First-principles data

Q: What does DFT (PBEsol) give for a sheet of CdTeMoO6?
A: The calculated band gap is 3.2 eV.

Q: What does HSE06@PBE give for tetragonal HfGeSi2O8 (space group #119)?
A: The calculated band gap is 3.3 eV.

Q: What does RPBE give for hexagonal CdS (space group #186) (at 12 GPa)?
A: The calculated band gap is 1.5 eV.
Experimentally, CdS (phase not stated) at ambient pressure has a band gap of 2.4 eV (direct, bulk).

Task: estimate the HSE06@PBE result for SnPbSi2O8 (space group Pm).
Answer: calculated band gap 2.4 eV

Q: What does HSE06@PBE give for cubic Zn3Na2Te4 (space group #215) (+1% biaxial strain in the (111) plane)?
A: The calculated band gap is 1.8 eV.

Q: What does HSE06@PBE give for tetragonal PbSrF4 (space group #129) (on the lattice of BaPbF4)?
A: The calculated band gap is 5.4 eV.

Task: estimate the GW (G0W0 from PBE) result for WZ InP.
Answer: calculated band gap 1.1 eV
As measured, InP (P63mc) has a band gap of 1.42 eV (nanostructure, 300 K, photoluminescence).

Q: What does PBE0 give for trigonal AlScInN3 (space group #156)?
A: The calculated band gap is 3.1 eV.

Task: estimate the DFT (PBEsol) result for monoclinic Ni3PtGe2Si2 (space group #6) (+2.4% biaxial strain in the (100) plane).
Answer: calculated band gap 0.0 eV

Q: What does r2SCAN meta-GGA give for orthorhombic AlIn2N3 (space group #71)?
A: The calculated band gap is 1.4 eV.

Q: What does WC give for BaPb2Sn3O9 (space group P4/mmm)?
A: The calculated band gap is 0.8 eV.

Task: estimate the HSE06@PBE result for orthorhombic AlGaInSb3 (space group #44).
Answer: calculated band gap 0.8 eV

Task: estimate the DFT (PBEsol) result for tetragonal Nb3TiCN3 (space group #123) (-1% biaxial strain in the (001) plane).
Answer: calculated band gap 0.0 eV

Task: estimate the DFT (PBE) result for TaMnP (space group P4/nmm).
Answer: calculated band gap 0.0 eV

Q: What does DFT (PBEsol) give for Bi4AsO4I (space group C2/m) (+1.5% uniaxial strain along [100])?
A: The calculated band gap is 0.0 eV.

Task: estimate the DFT (PBEsol) result for trigonal Al2InBP4 (space group #156).
Answer: calculated band gap 0.0 eV

Q: What does PBEsol+SOC give for cubic CaB6 (space group #221)?
A: The calculated band gap is 0.0 eV.
In experiments on CaB6 (Pm-3m), the band gap is 1.15 eV (cubic hexaboride, single crystal, ARPES combined with RIXS and x-ray absorption).

Q: What does PBEsol0 give for tetragonal NaBr2F (space group #123) (at 0.5 GPa)?
A: The calculated band gap is 2.1 eV.

Q: What does HSE06 hybrid DFT give for tetragonal MoNiSr2O6 (space group #87)?
A: The calculated band gap is 3.1 eV.
When MoNiSr2O6 (I4/m) is measured, the band gap is 2.1 eV (nanostructure, optical absorption).

Q: What does HSE06 hybrid DFT give for tetragonal TaInLaKO6 (space group #99)?
A: The calculated band gap is 2.9 eV.

Q: What does GLLB-SC give for cubic perovskite PbKBr3?
A: The calculated band gap is 2.9 eV.

Task: estimate the HSE06@PBE result for a 2D slab of HgSbSeS2 (+0.8% biaxial strain in its plane).
Answer: calculated band gap 1.9 eV

Task: estimate the DFT-LDA result for CuInAsCl (space group I212121).
Answer: calculated band gap 0.0 eV

Task: estimate the DFT (PBEsol) result for rhombohedral MgGeCSe (space group #160).
Answer: calculated band gap 0.0 eV